[HSE06] tetragonal Ba3F12Sc2 (space group P4/mbm, no. 127): theoretical minimum vertical gap between the valence and conduction bands = 8.61 eV, theoretical band-gap energy (incl. SOC) = 8.60 eV
[HSE06] tetragonal CuGaTe4Zn2 (space group I-42m, no. 121): theoretical minimum vertical gap between the valence and conduction bands = 1.68 eV, theoretical band-gap energy (incl. SOC) = 1.42 eV, calculated density = 5.67 g/cm³, energy above the lowest-energy combination of other phases = 3 meV/atom
[HSE06] orthorhombic indium orthophosphate (space group Pnma, no. 62): theoretical minimum vertical gap between the valence and conduction bands = 5.05 eV, theoretical band-gap energy (incl. SOC) = 4.88 eV, calculated density = 4.64 g/cm³, energy above the lowest-energy combination of other phases = -47 meV/atom [experimental value: InPO4 (orthorhombic, Cmcm): band gap 4.5 eV, density 4.828 g/cm³]
[HSE06+D3] trigonal SbSiTe3 (space group P-31m, no. 162): theoretical minimum vertical gap between the valence and conduction bands = 0.67 eV, theoretical band-gap energy (incl. SOC) = 0.35 eV, calculated density = 5.95 g/cm³, energy above the lowest-energy combination of other phases = -21 meV/atom [experimental value: SbSiTe3 (R-3): band gap 0.6 eV (powder, optical absorption edge)]
[HSE06] RbAlF4 (space group P4/mbm): theoretical minimum vertical gap between the valence and conduction bands = 9.80 eV
[HSE06] cubic magnesium monosulfide (space group F-43m, no. 216): theoretical minimum vertical gap between the valence and conduction bands = 4.53 eV, calculated density = 2.06 g/cm³, energy above the lowest-energy combination of other phases = 22 meV/atom [experimental value: MgS (NaCl type, Fm-3m): density 2.66 g/cm³]
[HSE06] monoclinic Lu2O7V2 (space group C2/m, no. 12): theoretical minimum vertical gap between the valence and conduction bands = 1.41 eV
[HSE06] MgGa2SiN4 (space group Pmn21): theoretical minimum vertical gap between the valence and conduction bands = 4.53 eV